formula, space group, functional, calculated band-gap energy [eV], experimental value
Fe6CoAu2, Immm, DFT (r2SCAN), 0.00, -
K2BaCuGaSi3, Pmn21, r²SCANh, 0.86, -
HgTa2S4, P1, r²SCAN+rVV10, 0.00, -
Sc4Zr2Cu8Be12Zn3, I4/mmm, DFT (r2SCAN), 0.00, -
Ag2CdSiTe2Se2, C2, G0W0 with spin-orbit coupling, 1.31, -
Zn4Re2Te3O20, P-3, r²SCAN+rVV10, 0.93, -
hafnium nickel tin half-Heusler, -, hybrid DFT (HSE06), 0.46, "band gap = 0.49 eV (roughly, above 200 K, from the activation of conduction, on a single crystal)"
TaNi4IrCuTe2, C2/m, DFT (r2SCAN), 0.00, -
Li2In5As3Te4, I-4m2, hybrid DFT (HSE06), 1.23, -
zinc tin nitride, P-4m2, DD-RSH-CAM with spin-orbit coupling, 1.15, -
SrO3, Aea2, G0W0 with spin-orbit coupling, 5.84, -
HP-bismuth oxide, -, hybrid DFT (HSE06), 2.63, Bi2O3 (α): band gap = 2.85 eV (indirect)
cadmium germanium arsenide, Pmc21, DFT (r2SCAN), 0.00, CdGeAs2 (I-42d): band gap = 0.53 eV (0 K)
4H-silicon carbide, -, DD-r²SCANH, 3.50, band gap = 3.3 eV (4H)
BaNiGeO, P4/nmm, r²SCAN+rVV10, 0.00, -
Rh2Pd2Be3, I4mm, DFT (LDA), 0.00, -